MACE-MPA-0 (machine-learned potential) gives AlN$_{4}$Sc$_{3}$ (I4/mmm, #139) ((001)-plane biaxial strain: +1%) a volume of 11 Å³ per atom. PBE+D3(BJ)+SOC predicts that NiAs-type CuSn (P6$_{3}$/mmc, #194) ((0001)-plane biaxial strain: -2.4%) has a volume of 18 Å³ per atom. In experiments on unstrained CuSn (P63/mmc), the volume is 19.33 Å³/atom (diffraction). DFT-PBEsol gives AlBN$_{2}$ (P3m1, #156) ((10$\bar{1}$0)-plane biaxial strain: -1.2%) a volume of 8 Å³ per atom. DFT-PBE gives HfZr2N3 (P-3m1) a volume of 12 Å³ per atom. PET-OMat-S (machine-learned potential) predicts that CY$_{2}$ (R$\bar{3}$m, #166) ((0001)-plane biaxial strain: +4.5%) has a volume of 24 Å³ per atom. In the lab, unstrained CY2 (R-3m) shows a volume of 22.71 Å³/atom (diffraction). DFT-PBEsol predicts that MgO$_{2}$Zn (P$\bar{6}$m2, #187) ((0001)-plane biaxial strain: +1%) has a volume of 11 Å³ per atom. DFT-PBEsol predicts that Pd (Fm-3m) has a volume of 15 Å³ per atom. Experimentally, it has a volume of 14.75 Å³/atom (diffraction). DFT-PBE predicts that wurtzite BP (P6$_{3}$mc, #186) ((0001)-plane biaxial strain: +1%) has a volume of 12 Å³ per atom. As measured, unstrained BP (F-43m) has a volume of 11.77 Å³/atom (diffraction). DFT-PBEsol gives Ge$_{2}$Si (I4$_{1}$/amd, #141) ((001)-plane biaxial strain: +2%) a volume of 22 Å³ per atom. DFT-PBEsol predicts that vacancy-ordered double perovskite Cl$_{6}$Cs$_{2}$Sn (Fm$\bar{3}$m, #225) ((001)-plane biaxial strain: +1%) has a volume of 31 Å³ per atom. When unstrained Cl6Cs2Sn (Fm-3m) is measured, the volume is 30.77 Å³/atom (diffraction). PET-OMat-S (machine-learned potential) gives C54 Si$_{2}$Ti a volume of 14 Å³ per atom. When it is measured, the volume is 14.14 Å³/atom (diffraction). DFT (LDA) gives C$_{2}$TaV (P$\bar{6}$m2, #187) a volume of 10 Å³ per atom.